Q: What does LDA give for WHfO4 (Pmn2_1, No. 31) ((001) biaxial strain, ε = +1.2%)?
A: The electronic density of states near the Fermi level (within about 0.4 eV) is 0.387 states/eV per atom.

Q: What does vdW-DF-cx give for BST50 (Pm, No. 6) ((100) biaxial strain, ε = -1.6%)?
A: The electron band mass is 0.57 m_e.

Q: What does PBEsol give for PtCo (Pm-3m, No. 221) (remark: doubtful; without LO-TO splitting)?
A: The ω_max(Γ) is 208 cm-1.

Q: What does PBE+D3 give for SbIn2Bi3 (P-6m2, No. 187) (remark: doubtful)?
A: The electronic density of states near the Fermi level (within about 0.2 eV) is 0.610 states/eV per atom.

Task: estimate the LAK result for β-strontium disilicide (I4_1/amd, No. 141).
Answer: theoretical bandgap energy 0.0 eV
When SrSi2 (P4332) is measured, the band gap is 0.04 eV (polycrystal, electrical transport).

Task: estimate the HSE06@PBE result for Ge3SiO8 (Cmmm, No. 65) ((001) biaxial strain, ε = +1%).
Answer: theoretical bandgap energy 4.2 eV

Task: estimate the TPSS result for B2Al2Sb3As (R3m, No. 160).
Answer: electronic density of states near the Fermi level (within about 0.2 eV) 0.082 states/eV per atom

Q: What does HSE06@PBE give for ZrHfSi2O8 (C222, No. 21) (uniaxially strained by +1% along [100], zero transverse strain)?
A: The theoretical bandgap energy is 5.5 eV.

Q: What does PBEsol give for monoclinic barium bismuthate (C2/m, No. 12) (+6.75% shear deformation between [010] and [001])?
A: The mean NN distance is 2.275 Å, the shortest center-to-vertex distance in the Bi coordination polyhedron is 2.106 Å and the largest Bi–ligand distance in the first coordination shell is 2.332 Å.

Q: What does PET-OMat-S (machine-learned potential) give for WHfNa2O6 (C2, No. 5) (remark: without LO-TO splitting)?
A: The ω_max(Γ) is 749 cm-1.

Task: estimate the PBEsol result for MgS (P63mc).
Answer: hole conductivity effective mass (directional harmonic mean) 0.741 m_e

Q: What does PBE give for ScYSi2O7 (C2, No. 5) ((010) biaxial strain, ε = +3%)?
A: The volume is 13 A^3/atom.

Task: estimate the PET-OMAD-S (machine-learned potential) result for In4PAs3 (P-43m) (+1.6% uniaxial strain along [111]).
Answer: wavenumber of the lowest-lying optical phonon at the Brillouin zone centre (negative if imaginary) 52.15 cm-1

Task: estimate the LDA result for TiMo2N3 (P63/mmc) (remark: doubtful: it includes the strain energy of another functional's geometry).
Answer: configurational energy (P-3m1 ordering taken as zero) -3.884 meV/atom

Task: estimate the PBE result for silver copper sulfide (Cmcm, No. 63) ((010) biaxial strain, ε = -2.4%).
Answer: cell parameter a 3.878 Å, unit-cell parameter b 6.975 Å, c-axis lattice parameter 8.265 Å, volumetric mass density 6.045 g/cm3, mean NN distance 2.331 Å and shortest center-to-vertex distance in the Ag coordination polyhedron 2.441 Å
In the lab, AgCuS (Cmcm) shows a = 4.06, b = 6.66, c = 7.99 Å (diffraction, on the paper's own axes). In the lab, unstrained AgCuS (stromeyerite, Cmcm) shows a density of 6.194 g/cm³ (X-ray density).

Task: estimate the PBE result for YIn2N3 (P-3m1) (remark: doubtful).
Answer: relative permittivity εr (electronic contribution, averaged over directions) 10.10 and direction-averaged n(0) 3.178

Task: estimate the PBE result for TiWO4 (P2_1/c, No. 14).
Answer: shortest center-to-vertex distance in the Ti coordination polyhedron 2.015 Å and largest Ti–ligand distance in the first coordination shell 2.044 Å

Task: estimate the PET-OMat-S (machine-learned potential) result for ZnNi2TiSr (Amm2, No. 38) (+2% (001) biaxial strain, out-of-plane dimension fixed).
Answer: energy difference ΔE with respect to the unstrained lattice 4.959 meV/atom and average in-plane stress (tensile positive) 1.977 GPa

Q: What does HSE06@PBE give for OsGe (P2_13, No. 198) ((111) biaxial strain, ε = +0.8%)?
A: The theoretical bandgap energy is 0.8 eV.

Task: estimate the PBE+D3(BJ) result for LiTlOS (P4/nmm, No. 129).
Answer: ΔEf -0.7 eV/atom

Task: estimate the PBEsol result for ScInGa2O6 (Cm) (+3% biaxial strain in the (001) plane).
Answer: largest O–ligand distance in the first coordination shell 2.246 Å and out-of-plane strain ε⊥ for the (001) orientation -2.395 %

Task: estimate the PET-OMat-S (machine-learned potential) result for Cr2LiNaF8 (Immm, No. 71).
Answer: volume 13 A^3/atom

Q: What does r2SCAN give for rock-salt tantalum carbide (Fm-3m, No. 225)?
A: The volume is 11 A^3/atom.
In experiments on TaC (Fm-3m), the volume is 11.04 Å³/atom (diffraction).

Q: What does LDA give for face-centered cubic ruthenium?
A: The volumetric mass density is 12.84 g/cm3, the mean NN distance is 2.644 Å, the cell parameter a is 3.740 Å and the mean distance d_avg of the 12 nearest atoms from the Ru site is 2.644 Å.
Experiment gives Ru (hexagonal, P63/mmc) a density of 12.4 g/cm³.